Simulation summary

Formula & Symmetry & Functional & Atomic volume [Å³ per atom] & experiment \\
\hline
rhombohedral CrBr$_{3}$ & - & r²SCAN-L & 28.6 & volume 25.74 Å³/atom (diffraction) \\
Ti$_{3}$O$_{5}$(OH)$_{2}$ & #12 & r²SCAN & 11.6 & volume 11.31 Å³/atom (300 K, diffraction) \\
Pb$_{4}$Ga$_{4}$GeS$_{12}$ & #114 & revTPSS & 23.7 & volume 23.43 Å³/atom (293 K, diffraction) \\
rutile GeO$_{2}$ & #136 & AM05 & 9.4 & volume 9.26 Å³/atom (diffraction) \\
B2 YRh & - & optB86b-vdW & 19.7 & volume 19.77 Å³/atom (diffraction) \\
double perovskite Ba$_{2}$EuSbO$_{6}$ & - & HSE06+D3 & 14.9 & volume 15.29 Å³/atom (diffraction) \\
DyNiSb & F-43m & GGA-PBEsol & 20.4 & volume 20.92 Å³/atom (diffraction) \\
bowieite (Rh$_{2}$S$_{3}$) & - & vdW-DF-cx & 15.5 & volume 15.54 Å³/atom (diffraction) \\